First-principles data

crystal; symmetry; case; method; remark; result; measured
CuNiO4; -; sheet; PBE+U; -; calculated energy band gap 0.00 eV; -
Li₂Pb; #227; -; DFT (LDA); -; DOS near EF (about ±0.2 eV) 0.449 states/eV per atom; -
Mn3Ir; P63/mmc; -0.75% uniaxial strain along [1-100]; DFT-PBE; -; "unit-cell parameter a 5.141 Å; unit cell dimension c 4.047 Å; theoretical density 12.73 g/cm3; mean NN distance 2.456 Å; minimum first-shell distance around Mn 2.419 Å; longest center-to-vertex distance in the Mn coordination polyhedron 2.753 Å"; unstrained Mn3Ir (L12 (AuCu3 type), Pm-3m): density 11070 kg/m³
CaPbF₄; #123; -; DFT (LDA); without LO-TO splitting; highest phonon wavenumber at q = 0 (without LO–TO splitting) 380 cm⁻¹; -
Ca₃CdF₈; #221; -; PBE+D3; -; average volume per atom 13.8 Å³/atom; -
B3P2Sb; Imm2; -; DFT-PBE; -; average volume per atom 13.7 Å³/atom; -
EuSrO2; P4/mmm; -; PET-OMat-S (machine-learned potential); -; energy relative to the P2/m ordering 5.754 meV/atom; -
TaNbP₂O₁₀; #6; -; DFT-r2SCAN; doubtful: the result may have an error that comes from the set-up or the analysis; average distance from the P site to its first coordination shell 1.747 Å; -
GeSi7; Pmm2; -; DFT (LDA); -; hole conductivity effective mass (directional harmonic mean) 0.212 m_e; -
fluorite magnesium fluoride; -; uniaxial strain ε = -1% along [110]; PBE0@PBE; -; calculated lowest direct bandgap 9.781 eV; unstrained MgF2 (P42/mnm): band gap 12.4 eV (reflectance)
Rb3VO3; P21/c; -; DFT-r2SCAN; -; maximum site-projected spin moment 1.650 Bohr magnetons; -
CdZnSe2; P63mc; +3% biaxial strain in the (0001) plane; DFT-PBEsol; -; strain perpendicular to the (0001) plane -2.167 %; -